{"compound": "InP", "method": "r2SCAN", "bulk modulus [GPa]": 69, "observed": "bulk modulus = 72.47 GPa"}
{"compound": "Ge7C", "space_group": "Amm2", "method": "HSE06", "density of states within about 0.2 eV of the Fermi energy [states/eV per atom]": 0.055}
{"compound": "TiIrRhIn", "space_group": "I-4m2, tetragonal", "system": "+0.5% equibiaxial strain in (001)", "method": "PET-OMAD-S (machine-learned potential)", "remark": "without LO-TO splitting", "top zone-centre optical mode [cm^-1]": 232}
{"compound": "Ga3TeSe2", "space_group": "Cm", "system": "-0.5% biaxial strain in the (001) plane", "method": "r2SCAN+D4", "computed bandgap [eV]": 1.18}
{"compound": "zircon-type ScVO4", "space_group": "I41/amd, tetragonal", "method": "optB88-vdW", "mean atomic volume [Å^3/atom]": 11.9, "observed": "volume = 11.72 Å³/atom (diffraction)"}
{"compound": "SrPdP", "space_group": "P-6m2, hexagonal", "method": "rSCAN", "density of states within about 0.2 eV of the Fermi energy [states/eV per atom]": 0.441, "Fermi velocity averaged over the Fermi surface [10⁵ m/s]": 6.104}
{"compound": "Mg3MoAs4", "space_group": "Pmn21, orthorhombic", "method": "vdW-DF2", "mean atomic volume [Å^3/atom]": 28.3}
{"compound": "Sn3Si6C", "space_group": "Imm2", "system": "at 4 GPa", "method": "PBEsol", "mean atomic volume [Å^3/atom]": 20.6}
{"compound": "MgCuP", "space_group": "P4/nmm, tetragonal", "method": "TM", "mean atomic volume [Å^3/atom]": 14.6}
{"compound": "Ga3AlN3Sb", "space_group": "Cm", "system": "+1.2% biaxial strain in the (001) plane", "method": "BEEF-vdW", "mean atomic volume [Å^3/atom]": 15.3}
{"compound": "NbPd4", "space_group": "I4/m", "method": "LDA", "density of states within about 0.2 eV of the Fermi energy [states/eV per atom]": 0.800}
{"compound": "LiNaMoSe4", "space_group": "I-4, tetragonal", "method": "r2SCAN+D3(BJ)", "remark": "doubtful: it relaxed to a cell whose proportions differ from the given one's by over 8%", "mean atomic volume [Å^3/atom]": 29.9}
{"compound": "GeSi2", "space_group": "P-3m1", "system": "+1.5% biaxial strain in the (0001) plane", "method": "PET-OMat-S (machine-learned potential)", "κl,avg (300 K) [W m-1 K-1]": 61.93, "in-plane (⊥ c) lattice thermal conductivity at 300 K [W m-1 K-1]": 68.62, "c-axis phonon thermal conductivity κph at T = 300 K [W m-1 K-1]": 48.56, "isotopically pure lattice thermal conductivity κ_pure at 300 K, averaged over x, y and z [W m-1 K-1]": 70.78}
{"compound": "InAlBP3", "space_group": "Cm", "method": "r2SCAN0", "computed bandgap [eV]": 2.09}
{"compound": "Hf4AlB2Te", "space_group": "P-6m2, hexagonal", "method": "HSE06", "remark": "doubtful: it includes the strain energy of another functional's geometry", "ΔHf [eV per atom]": -0.63}
{"compound": "TiAg", "space_group": "P4/mmm, tetragonal", "method": "rev-vdW-DF2", "min. optical phonon freq. at Γ (imag. as negative) [cm^-1]": 157.0}
{"compound": "GaAlBAs3", "space_group": "P3m1", "system": "+3% biaxial strain in the (0001) plane, other dimensions held", "method": "r2SCAN", "strain energy [meV per atom]": 20.73, "average in-plane stress (σxx + σyy)/2 (tensile > 0) [GPa]": 5.243}
{"compound": "CsVN2", "space_group": "Fd-3m, cubic", "method": "r2SCAN", "unit-cell parameter a [Å]": 8.317, "mass per unit volume [g/cm3]": 4.892, "average nearest-neighbour interatomic distance [Å]": 2.213}
{"compound": "ordered Al0.25Ga0.75SeF", "space_group": "P3m1, trigonal", "system": "keeping the AlGa3S4F4 lattice", "method": "HSE06+D3(BJ)", "remark": "without LO-TO splitting", "top zone-centre optical mode [cm^-1]": 836}
{"compound": "B2 VRu", "method": "PBEsol", "density of states within about 0.2 eV of the Fermi energy [states/eV per atom]": 1.613, "Fermi velocity averaged over the Fermi surface [10⁵ m/s]": 3.088}
{"compound": "ordered Ba0.5Sr0.5Ru2GeAs0.5P0.5", "space_group": "Amm2, orthorhombic", "method": "PBEsol", "mean atomic volume [Å^3/atom]": 19.1}
{"compound": "KZrF5", "space_group": "Immm", "system": "-1.5% biaxial strain in the (001) plane", "method": "LDA", "strain energy [meV per atom]": 3.950, "average in-plane stress (σxx + σyy)/2 (tensile > 0) [GPa]": -2.400}
{"compound": "Ba3BeN2O", "space_group": "P4/mmm", "method": "LDA", "ΔHf [eV per atom]": -1.41}
{"compound": "SbSeCl", "space_group": "P21/m, monoclinic", "system": "keeping the AsSeCl lattice", "method": "rVV10", "min. optical phonon freq. at Γ (imag. as negative) [cm^-1]": 51.02}